According to r2SCAN+SOC, ZrHf$_{2}$Ru in P4mm, no. 99 has an electronic DOS in a window of about ±0.2 eV centered on the Fermi energy of 0.985 states/eV per atom and a mean Fermi velocity ⟨v$_{F}$⟩ of 3.498 10⁵ m/s.

At the LAK level, AlB2-type CrB$_{2}$ shows an electronic DOS in a window of about ±0.2 eV centered on the Fermi energy of 0.300 states/eV per atom, a mean Fermi velocity ⟨v$_{F}$⟩ of 4.389 10⁵ m/s, a spin polarization near the Fermi level of 54.86 % and a maximum site-projected spin moment of 2.319 μB. As measured, it has an ordered moment of 0.5 μB (hexagonal C32 (AlB2-type), single crystal, for Cr, neutron scattering).

At the WC level, NbRu$_{2}$Al in Fm$\bar{3}$m, no. 225 (uniaxially strained by -1.6% along [001]) shows an electronic DOS in a window of about ±0.2 eV centered on the Fermi energy of 0.079 states/eV per atom.

At the MVS level, LaCuSi in P6$_{3}$/mmc, no. 194 shows an electronic DOS in a window of about ±0.2 eV centered on the Fermi energy of 0.355 states/eV per atom.

At the SOGGA11 level, RuAl3 in Pm-3n shows an electronic DOS in a window of about ±0.2 eV centered on the Fermi energy of 0.363 states/eV per atom.

According to r2SCAN+rVV10, SrCuNiZn$_{2}$ in Cmcm, no. 63 (same cell size and shape as SrNiAuZn$_{2}$) has an electronic DOS in a window of about ±0.2 eV centered on the Fermi energy of 0.520 states/eV per atom.

At the r²SCAN level, SrPtGa$_{2}$ in R$\bar{3}$m, no. 166 shows an electronic DOS in a window of about ±0.2 eV centered on the Fermi energy of 0.744 states/eV per atom, a mean Fermi velocity ⟨v$_{F}$⟩ of 4.442 10⁵ m/s, a ħω_p (directional average) of 5.065 eV, an intraband plasma energy for polarisation parallel to the basal plane of 5.901 eV, a bare c-axis plasma frequency ω$_{p}$,c of 2.707 eV and a bulk resistivity × MFP, directional mean of 11.70 10⁻¹⁶ Ω m².

According to r²SCAN, ordered TiCd$_{0.75}$Hg$_{0.25}$ in I4/mmm, no. 139 has an electronic DOS in a window of about ±0.2 eV centered on the Fermi energy of 0.601 states/eV per atom, a spin polarization near the Fermi level of 31.01 % and a maximum site-projected spin moment of 1.080 μB.

According to vdW-DF-cx, CrCu2Pd in P4/mmm (on the lattice of CrPt2Pd) has an electronic DOS in a window of about ±0.2 eV centered on the Fermi energy of 0.650 states/eV per atom, a mean Fermi velocity ⟨v$_{F}$⟩ of 3.304 10⁵ m/s, a spin polarization near the Fermi level of 68.98 % and a maximum site-projected spin moment of 3.437 μB.

At the WC level, AuBiOSe in Cmme, no. 67 shows an electronic DOS in a window of about ±0.2 eV centered on the Fermi energy of 0.034 states/eV per atom.

At the r2SCAN+SOC level, YLiGa in P6$_{3}$/mmc, no. 194 (at 4 GPa) shows an electronic DOS in a window of about ±0.2 eV centered on the Fermi energy of 0.916 states/eV per atom.

According to rSCAN, Cu$_{2}$SnS$_{3}$ in Imm2, no. 44 (biaxially strained by +1% in the (001) plane) has an electronic DOS in a window of about ±0.2 eV centered on the Fermi energy of 0.046 states/eV per atom.

According to PBEsol, Sc$_{2}$ZnAl in P4/mmm, no. 123 has an electronic DOS in a window of about ±0.2 eV centered on the Fermi energy of 0.627 states/eV per atom, a mean Fermi velocity ⟨v$_{F}$⟩ of 3.461 10⁵ m/s, a modulus of rigidity (Hill average) of 48.64 GPa, a polycrystalline Young's modulus (Hill) of 122.1 GPa, a C11 of 111.8 GPa and a C12 of 65.13 GPa.

According to PBEsol, Sc$_{2}$Zr$_{3}$Zn$_{2}$ in R3m, no. 160 (remark: doubtful: the average over energy may be far from the value at the Fermi level itself, and can even change the other way) has an electronic DOS in a window of about ±0.2 eV centered on the Fermi energy of 0.624 states/eV per atom.

At the LDA level, ScRhAu$_{2}$ in I4/mmm, no. 139 shows an electronic DOS in a window of about ±0.2 eV centered on the Fermi energy of 0.345 states/eV per atom and a mean Fermi velocity ⟨v$_{F}$⟩ of 3.787 10⁵ m/s.

At the vdW-DF-cx level, WP in I4$_{1}$md, no. 109 shows an electronic DOS in a window of about ±0.2 eV centered on the Fermi energy of 0.540 states/eV per atom and a mean Fermi velocity ⟨v$_{F}$⟩ of 4.725 10⁵ m/s.